Simulation summary

Calculations on Cu2Sb-type manganese aluminum germanide (space group P4/nmm, tetragonal) (-3% strain along the [001] axis, no transverse cell relaxation) with GGA-PBE yield a density of states within about 0.2 eV of the Fermi level of 0.482 states/eV per atom, a spin polarisation near the Fermi level of -52.91 % and a largest spin moment on one atom of 1.838 μB. In the lab, unstrained MnAlGe (P4/nmm) shows an ordered moment of 1.4 μB (powder, for Mn, neutron diffraction). Calculations on W (space group Im-3m) with GGA-PBEsol yield a density of states within about 0.2 eV of the Fermi level of 0.442 states/eV per atom, a mean Fermi velocity of 8.375 10⁵ m/s, a shear modulus (Hill average) of 156.4 GPa, a Young's modulus (Hill average) of 406.4 GPa, an elastic constant C11 of 566.5 GPa and an elastic constant C12 of 221.9 GPa. In the lab, W (Im-3m) shows a shear modulus of 160.6 GPa (bcc), a Young's modulus of 400 GPa (wire), a C11 of 523.3 GPa (single crystal, 298 K) and a C12 of 198 GPa (bcc). With DFT-LDA, we obtain for ordered In0.6Ga0.4Sb (space group R3m, rhombohedral) (remark: doubtful) a density of states within about 0.2 eV of the Fermi level of 0.027 states/eV per atom. Calculations on B1 hafnium monocarbide with GGA-PBE yield a density of states within about 0.2 eV of the Fermi level of 0.142 states/eV per atom. Calculations on carborundum (space group P3m1, trigonal) with revPBE yield a density of states within about 0.2 eV of the Fermi level of 0.271 states/eV per atom. With vdW-DF-cx, we obtain for Mn3CoSi4 (space group R3, rhombohedral) a density of states within about 0.2 eV of the Fermi level of 0.732 states/eV per atom, a spin polarisation near the Fermi level of -9.02 % and a largest spin moment on one atom of 0.488 μB. Calculations on Ti2CdN2 (space group P4mm, tetragonal) (at 10 gigapascals) with r²SCAN yield a density of states within about 0.2 eV of the Fermi level of 0.405 states/eV per atom. Calculations on TiIn (space group Pm-3m, cubic) with r²SCAN (remark: doubtful) yield a density of states within about 0.2 eV of the Fermi level of 1.037 states/eV per atom and a largest spin moment on one atom of 0.380 μB.